| compound | space group | case | method | result | lab value |
|---|---|---|---|---|---|
| 1T-niobium(IV) sulfide | P-3m1 | 2D sheet, N = 3 layers | LDA (VWN) | density of states within about 0.2 eV of the Fermi level 0.570 states/eV per atom | - |
| Tl2SeS | Ima2 | - | DFT (r2SCAN) | volume 28.1 Å³ per atom | - |
| Sn2Si3GeN8 | Pm | point defect Sb(Sn) (site 1 of 2), 1 of 4 replaced | DFT (r2SCAN) | substitution energy 1.74 eV | - |
| Ba2LaCu2TaO8 | P4/mmm | - | DFT-PBE | lattice constant a 4.004 Å; lattice constant c 12.28 Å | a = 3.967, c = 12.052 Å (diffraction) |